Crystal & Space group & System & Functional & Remark & Result & observed \\
\hline
orthorhombic Hf3B4 & Immm & - & LAK & - & electronic density of states near the Fermi level (within about 0.2 eV) 0.252 states/eV per atom & - \\
rhombohedral PbHg4Se2Te3 & R3m & - & r²SCAN & - & E_form -0.21 eV atom⁻¹ & - \\
tetragonal NbNi2Al3 & P4/mmm & - & r2SCAN+rVV10 & - & calculated energy band gap 0.00 eV & - \\
orthorhombic Nb3TiC2N2 & Pmm2 & - & r²SCAN & - & volumetric mass density 7.312 g/cm^3; mean NN distance 2.169 angstrom; a 3.105 angstrom; lattice constant b 4.401 angstrom; lattice parameter c 6.292 angstrom; avg. NN distance at the Ti site (6 neighbors) 2.188 angstrom & - \\
B2Al3N3P2 & R3m & - & BLYP & - & calculated energy band gap 0.00 eV & - \\
orthorhombic RhSbO4 & Cmmm & - & HSE06 & - & mean atomic volume 11.0 Å3/atom & - \\
BaCdOPo & P63mc & - & r²SCAN & without LO-TO splitting & ω_max(Γ) 492 cm-1 & - \\
monoclinic LaAuSO2 & P2_1 & biaxial ε_∥ = -3.6%, (001) plane & HSE12 & - & calculated energy band gap 2.61 eV & - \\
trigonal SrHfV2O8 & P-3m1 & - & HSE06 & - & calculated minimum direct band gap 4.668 eV & - \\
monoclinic ZrTaIr2 & Pm & - & SevenNet-l3i5 (machine-learned potential) & - & E_form -0.67 eV atom⁻¹ & - \\
orthorhombic TiAg & Pmma & biaxial ε_∥ = +1.2%, (010) plane & EAM (force field) & - & lowest ω_opt(Γ) (< 0 if imaginary) 60.49 cm-1 & - \\
monoclinic ZnN6 & C2 & - & HSE06 & - & calculated minimum direct band gap 5.034 eV & - \\
BaCoIrO6 & P312 & - & r²SCAN & - & volumetric mass density 6.388 g/cm^3; mean NN distance 1.952 angstrom; a 5.082 angstrom; lattice parameter c 5.630 angstrom; mean nearest-neighbour (NN) distance of iridium for a coordination number of 6 1.909 angstrom; mean nearest-neighbour (NN) distance of cobalt for a coordination number of 6 1.854 angstrom & - \\
cubic trichromium silicide & Pm-3n & biaxial ε_∥ = -1.2%, (001) plane & r²SCAN & - & mean atomic volume 11.0 Å3/atom & unstrained Cr3Si (Pm-3n): volume 11.81 Å³/atom (diffraction) \\
cubic ReCu4In & F-43m & fixed MnCu4In cell & r²SCAN & - & calculated energy band gap 0.00 eV & - \\
tetragonal cobalt disilicide & I4/mcm & - & PBEsol+DMFT & - & largest lasting magnetic moment of any d shell in the paramagnetic regime 0.051 μB; largest instantaneous d-shell magnetic moment 1.321 μB; ratio of the quasiparticle effective mass to the band mass 1.153 & - \\